DFT results

1. CrFeHgZn (P4mm), 8 GPa: MS2 (remark: not the ground state) density of states N(E) averaged over approximately E$_{F}$ ± 0.2 eV 0.508 states/eV per atom, ⟨v$_{F}$⟩ 4.035 10⁵ m/s, spin polarization near the Fermi level -18.04 %, largest single-site spin moment (m$_{max}$) 3.138 μ_B
2. In$_{2}$GaSb$_{2}$Bi (Imm2), uniaxially strained by -3% along [001]: PET-OMat-S (machine-learned potential) elastic strain energy 3.175 meV per atom, uniaxial stress σ (positive in tension) -0.927 GPa
3. CsSnClI$_{2}$ (P4/mmm), 4 GPa: HSE06 hybrid DFT calculated band gap 0.0 eV
4. Co3InO6 (R3): PET-OMat-S (machine-learned potential) elastic constant C$_{44}$ 113.0 GPa, Poisson's ratio ν$_{H}$ in the Hill approximation 0.280, longitudinal wave speed c$_{L}$ in a polycrystal 6.950 km/s, transverse acoustic velocity v$_{T}$ in polycrystalline form 3.842 km/s, Θ$_{D}$ (elastic) 597.8 K
5. La$_{2}$Mn$_{2}$O$_{3}$Se$_{2}$ (I4/mmm), uniaxially strained by -3% along [100]: MS2 magnetic moment 0.2 μB per atom
6. Na$_{2}$TaNbO$_{6}$ (P4/m): DFT (PBE) (remark: doubtful: it includes the strain energy of another functional's geometry) formation energy from the elements -2.6 eV/atom
7. Ti$_{4}$AlN$_{3}$ MAX phase, +2% equibiaxial strain in (0001), other strain components zero: WC elastic strain energy 14.22 meV per atom, avg. in-plane stress (+ = tension) 9.867 GPa
8. CaCu5-type SrCu$_{5}$ (P6/mmm): AM05 atomic volume 15 Å^3/atom [experiment: volume 16.21 Å³/atom (diffraction)]
9. CdZnTe$_{2}$ (R3m), sheared by +3.38% between the [1-100] and [11-20] axes: DFT (PBEsol) electron effective mass m* 0.07 m_0
10. Pb2NCl (R-3m), at 3 GPa: SevenNet-0 (machine-learned potential) atomic volume 22 Å^3/atom
11. PbHgTe2 (R3m), +3.6% biaxial strain in the (0001) plane: r2SCAN+D3(BJ) harmonic mean of the directional hole effective masses 0.499 m_0, elastic strain energy 16.97 meV per atom, avg. in-plane stress (+ = tension) 1.926 GPa
12. ZnS (P6$_{3}$mc), biaxially strained by +0.8% in the (0001) plane: PET-MAD-S 1.6 (machine-learned potential) atomic volume 20 Å^3/atom [experiment: unstrained ZnS (4-layer polytype, P63mc): volume 19.81 Å³/atom (diffraction)]
13. CdMnTe$_{2}$ (Pm): PET-OMat-S (machine-learned potential) atomic volume 34 Å^3/atom
14. HfSnSe$_{2}$Te$_{2}$, two-dimensional structure, ε$_{biax}$ = -1.5% in plane: DFT (PBE) calculated band gap 0.0 eV
15. Sr2GaTaO6 (I4/m): mBJ (remark: doubtful) harmonic mean of the directional hole effective masses 1.721 m_0
16. Hf3Si5C8 (P-4): HSE06@PBE calculated band gap 1.3 eV
17. epsilon-FeSi: DFT (PBEsol) cell parameter a 4.402 Å, ρ$_{calc}$ 6.536 g/cm³, average nearest-neighbor distance 2.256 Å, shortest interatomic distance involving Fe 2.256 Å [experiment: a = 4.49 Å (B20, powder, mechanically alloyed, formed alongside B2 Fe(Al,Si)), density 6.1 g/cm³ (cubic, 298 K)]
18. InGa$_{3}$P$_{4}$ (Amm2): SevenNet-0 (machine-learned potential) (remark: without LO-TO splitting) top zone-centre optical mode 344 1/cm
19. Pb$_{3}$Hg$_{3}$Sb$_{2}$WO$_{14}$ (P321): HSE06@PBE calculated band gap 3.0 eV
20. CuMnHf$_{2}$F$_{11}$ (C2/m): r2SCAN meta-GGA magnetic moment 0.3 μB per atom
21. HfSn$_{2}$SSe$_{5}$, two-dimensional structure: DFT-LDA conduction band minimum below the vacuum level 5.8 eV
22. Mg2SiO4 (P-3m1): DFT (PBE) atomic volume 11 Å^3/atom [experiment: Mg2SiO4 (Pnma): volume 10.37 Å³/atom (295 K, diffraction)]
23. HfNbMo2 (P2/m): PET-MAD-S 1.6 (machine-learned potential) Hill-averaged shear modulus G$_{H}$ 60.58 GPa, Hill-averaged Young's modulus 160.5 GPa, Poisson's ratio ν$_{H}$ in the Hill approximation 0.325, longitudinal wave speed c$_{L}$ in a polycrystal 4.603 km/s, transverse acoustic velocity v$_{T}$ in polycrystalline form 2.346 km/s, Θ$_{D}$ (elastic) 301.6 K
24. Heusler LiPd$_{2}$Ge (Fm-3m): LDA (VWN) density of states N(E) averaged over approximately E$_{F}$ ± 0.2 eV 0.446 states/eV per atom, ⟨v$_{F}$⟩ 7.143 10⁵ m/s
25. Li$_{4}$SnH$_{4}$ (I4/m), in the unit cell of Li$_{4}$VH$_{4}$: DFT (PBEsol) density of states N(E) averaged over approximately E$_{F}$ ± 0.2 eV 0.168 states/eV per atom
26. ScAlN$_{2}$ (C2/m), biaxially strained by -1.6% in the (010) plane: DFT (PBEsol) elastic strain energy 8.441 meV per atom, avg. in-plane stress (+ = tension) -8.826 GPa
27. ScGa$_{2}$N$_{3}$ (Cm): PET-MAD-S 1.6 (machine-learned potential) formation energy from the elements -1.0 eV/atom
28. HfTi$_{3}$Si$_{8}$ (Amm2): DFT (PBE) density of states N(E) averaged over approximately E$_{F}$ ± 0.4 eV 0.288 states/eV per atom
29. L10 NiFe, uniaxially strained by +1.5% along [001]: LAK density of states N(E) averaged over approximately E$_{F}$ ± 0.2 eV 0.594 states/eV per atom, ⟨v$_{F}$⟩ 5.154 10⁵ m/s, spin polarization near the Fermi level -56.27 %, largest single-site spin moment (m$_{max}$) 3.019 μ_B [experiment: unstrained NiFe (alloy, Fm-3m): ordered moment 2.6 μB (for Fe, neutron diffuse scattering)]
30. PtCu (I4$_{1}$/amd): vdW-DF-cx density of states N(E) averaged over approximately E$_{F}$ ± 0.2 eV 0.788 states/eV per atom, ⟨v$_{F}$⟩ 2.858 10⁵ m/s
31. GeGa$_{2}$Te$_{4}$ (I-4m2): DFT (PBE) formation energy from the elements -0.1 eV/atom
32. B2 RuAl (Pm-3m), uniaxially strained by +1.6% along [001]: DFT (PBE) lowest zone-centre optic mode frequency (negative when imaginary) 302.8 1/cm